Simulation summary

PBEsol run on tetragonal ordered Mg0.5Zn0.5O (I41/amd, No. 141), +0.5% uniaxial strain parallel to [100] finished: lowest optical phonon at the zone centre (negative if imaginary) = 155.5 cm⁻¹, mean electronic relative permittivity = 4.194, long-wavelength refractive index (mean over directions) = 2.048
PBEsol run on monoclinic ordered Sc0.6Al0.4N (C2/m, No. 12), biaxially strained by -1.5% in the (100) plane finished: computed band gap = 0.3 eV
PBE+D3(BJ) run on trigonal AuSbPBr (P3m1, No. 156) finished: density = 7.040 g/cm³, mean distance to the nearest neighbour = 2.499 Å, lattice constant a = 3.638 Å, lattice constant c = 17.68 Å, mean distance from the Br site to its first shell of neighbours = 2.739 Å
PBE+U run on orthorhombic lithium lanthanum chromium oxide (Li2La2Cr3O10) (Immm, No. 71) finished: lattice constant a = 3.855 Å, lattice constant b = 3.894 Å, lattice constant c = 25.41 Å
rev-vdW-DF2 run on monoclinic AlBN2 (C2/m, No. 12) finished: formation energy = -0.9 eV/atom
PBEsol run on rock-salt ZnTe (Fm-3m) finished: elastic constant C44 = 19.24 GPa, Poisson's ratio (Hill average) = 0.323, longitudinal speed of sound in a polycrystal = 3.751 km/s, transverse speed of sound in a polycrystal = 1.918 km/s, elastic Debye temperature = 226.0 K [experiment: ZnTe (F-43m): Poisson's ratio 0.3 (isotropic average of measured elastic constants), longitudinal speed of sound 3.8 km/s (298 K), Debye temperature 225 K (from low-temperature elastic constants, on a single crystal)]
HSE06@PBE run on monoclinic BaPCl (Cc, No. 9), biaxially strained by -1% in the (001) plane finished: computed smallest direct gap = 1.718 eV
PBE+D3 run on zinc-blende GaP (remark: without LO-TO splitting) finished: highest zone-center phonon = 351 cm-1 [experiment: highest zone-centre phonon 367 cm⁻¹ (zinc blende, Raman spectroscopy)]
revPBE run on cubic nickel silicide (NiSi2) (Fm-3m, No. 225) finished: density of states within about 0.2 eV of the Fermi level = 0.297 states/eV per atom, mean Fermi velocity = 6.786 10⁵ m/s
PBEsol run on monoclinic titanium tantalum tungsten carbide (Ti4TaW3C4) (Cm, No. 8), biaxially strained by +2% in the (001) plane finished: density of states within about 0.4 eV of the Fermi level = 0.662 states/eV per atom, energy relative to the unstrained cell = 9.671 meV/atom, mean in-plane stress, positive in tension = 6.203 GPa
PBEsol run on ZrMoO5 (I4mm) (remark: doubtful) finished: hole mass (harmonic mean over directions) = 1.518 m_e
SevenNet-0 (machine-learned potential) run on tetragonal Th2AsPTe2 (P-4m2, No. 115) finished: formation energy = -1.2 eV/atom
PET-OMat-S (machine-learned potential) run on MoNbSi2 (R-3m) finished: elastic constant C44 = 97.94 GPa, Poisson's ratio (Hill average) = 0.371, longitudinal speed of sound in a polycrystal = 5.584 km/s, transverse speed of sound in a polycrystal = 2.526 km/s, elastic Debye temperature = 334.0 K
PBEsol run on monoclinic magnesium zinc sulfide (Mg5ZnS6) (C2/m, No. 12), uniaxial [100] strain of +2%, laterally clamped finished: electron effective mass = 0.38 m_e
PBEsol run on rhombohedral Sb (R-3m, No. 166), ε_biax = +2.4% in the (0001) plane, all other strains zero finished: lowest optical phonon at the zone centre (negative if imaginary) = 82.48 cm⁻¹
r2SCAN run on Sc2In3AlN6 (Pm), +2% uniaxial strain along [100] finished: volume = 12 Å³/atom
r2SCAN run on cubic Li-Ag-Sn compound Li2AgSn (F-43m, No. 216) (remark: without LO-TO splitting) finished: highest zone-center phonon = 334 cm-1
PET-OMat-S (machine-learned potential) run on orthorhombic K2SbNbO6 (Pmm2, No. 25) finished: volume = 13 Å³/atom
mBJ run on K2AgSbCl6 (Fm-3m) finished: computed smallest direct gap = 3.086 eV
PBE run on monoclinic Sc4Ga3BN8 (Pm, No. 6), under an applied pressure of 6 GPa finished: lattice constant a = 5.864 Å, lattice constant b = 3.322 Å, lattice constant c = 9.788 Å, density = 4.457 g/cm³, mean distance to the nearest neighbour = 1.882 Å, shortest distance from Ga to its first shell of neighbours = 1.898 Å
PBEsol run on trigonal tungsten molybdenum nitride (WMo2N3) (P-3m1, No. 164), biaxially strained by +2% in the (0001) plane finished: density of states within about 0.4 eV of the Fermi level = 0.460 states/eV per atom, energy relative to the unstrained cell = 16.76 meV/atom, mean in-plane stress, positive in tension = 13.32 GPa
PBE+D3(BJ) run on hexagonal niobium molybdenum rhenium sulfide (NbMo2ReS8) (P-6m2, No. 187) finished: lattice constant a = 3.203 Å, lattice constant c = 23.74 Å, density = 5.727 g/cm³, mean distance to the nearest neighbour = 2.413 Å
PW91 run on TiZrO4 (R-3m) finished: computed band gap = 1.6 eV [experiment: TiZrO4 (alloy, Pbcn): band gap 3.65 eV (diffuse reflectance at room temperature)]
LDA run on rhombohedral ruthenium cobalt silicide (RuCoSi4) (R-3m, No. 166), under an applied pressure of 7.5 GPa finished: density of states within about 0.2 eV of the Fermi level = 0.336 states/eV per atom
SCAN run on monoclinic In7P5As2 (C2, No. 5), C2 site ordering, fraction of unlike pairs = 43% (remark: doubtful: it includes the strain energy of another functional's geometry) finished: formation energy = -0.3 eV/atom
PBEsol run on monoclinic yttrium aluminum nitride (YAl5N6) (P2/m, No. 10) finished: electron effective mass = 0.41 m_e
LDA run on Ge8Si7C (Cm), -2.4% uniaxial strain along [001] finished: volume = 19 Å³/atom
LDA run on tetragonal SrCdSbF (P4/nmm, No. 129) finished: electron effective mass = 0.19 m_e
GW (G₀W₀@PBE) run on cubic perovskite CsCaCl3 (Pm-3m, No. 221), biaxially strained by +3% in the (110) plane finished: computed smallest direct gap = 7.859 eV
r2SCAN run on M'-type GdTaO4 finished: lowest optical phonon at the zone centre (negative if imaginary) = 106.5 cm⁻¹
SevenNet-0 (machine-learned potential) run on trigonal mercury gold oxide (Hg2Au2O5) (P-3m1, No. 164) (remark: doubtful: it includes the strain energy of another functional's geometry) finished: formation energy = 0.1 eV/atom
r2SCAN run on monoclinic Co4CrSiO8 (C2, No. 5) finished: magnetic moment = 0.1 μB/atom